DFT results

Task: estimate the r2SCAN result for alpha-quartz SiO2 (P3221) (+2% biaxial strain in the (0001) plane).
Answer: mean atomic volume 13.1 A^3/atom
As measured, unstrained SiO2 (P3221) has a volume of 12.55 Å³/atom (diffraction).

Q: What does PBEsol give for PtNb2 (P4/nmm)?
A: The density of states within about 0.4 eV of the Fermi energy is 0.807 states/eV per atom.

Q: What does WC give for Mg2Si (Fm-3m) (+1% biaxial strain in the (110) plane)?
A: The E(ε) − E(0) is 1.630 meV per atom and the mean in-plane stress (negative in compression) is 1.267 GPa.

Task: estimate the PBEsol result for Zn2TeSe (Cm) (+0.8% biaxial strain in the (001) plane).
Answer: lowest optical phonon frequency at Γ (imaginary shown as negative) 35.70 1/cm

Task: estimate the HSE06 result for B5P3Sb2 (R3m) (+3% biaxial strain in the (0001) plane, other dimensions held).
Answer: theoretical smallest valence-to-conduction band gap at the same k-point 1.522 eV, E(ε) − E(0) 27.05 meV per atom and mean in-plane stress (negative in compression) 9.626 GPa

Task: estimate the HSE03 result for RbSiH2 (C2) (+2% biaxial strain in the (100) plane, other dimensions held).
Answer: theoretical smallest valence-to-conduction band gap at the same k-point 2.768 eV

Task: estimate the AM05 result for Ir3CoW2 (R-3m) (remark: not the ground state).
Answer: magnetization M 0.21 μ_B/atom

Task: estimate the HISS result for CoBaAsO6 (P312) (on the lattice of BaRhAsO6).
Answer: magnetization M 0.22 μ_B/atom

Q: What does PBEsol give for Mg2AgInSe4 (I-42m) (-1.5% biaxial strain in the (100) plane)?
A: The mean atomic volume is 26.4 A^3/atom.

Q: What does HSE06 give for WPbO5 (Cm)?
A: The theoretical smallest valence-to-conduction band gap at the same k-point is 2.464 eV.

Q: What does vdW-DF3-opt2 give for AlBNP (P3m1)?
A: The mean atomic volume is 11.6 A^3/atom.

Q: What does PBEsol+DMFT give for Nb2TaZrN4 (P3m1)?
A: The largest local d moment surviving at long times in the paramagnet is 0.031 Bohr magnetons, the largest instantaneous d-shell magnetic moment is 1.569 Bohr magnetons and the ratio of the quasiparticle effective mass to the band mass is 1.029.

Q: What does HSE06 give for PbAlO3 (P-31m) (+0.5% uniaxial strain along [11-20])?
A: The mean strain normal to the load axis is -0.145 %.

Q: What does r2SCAN give for MoInO4F (C2/m) (at 6 GPa) (remark: without LO-TO splitting)?
A: The highest-frequency Γ mode without LO–TO splitting is 1009 1/cm.

Task: estimate the WC result for BiAlHg2O6 (R3).
Answer: density of states within about 0.2 eV of the Fermi energy 0.413 states/eV per atom

Q: What does LDA give for Zn4MgS3Te2 (R3m)?
A: The mean atomic volume is 22.8 A^3/atom.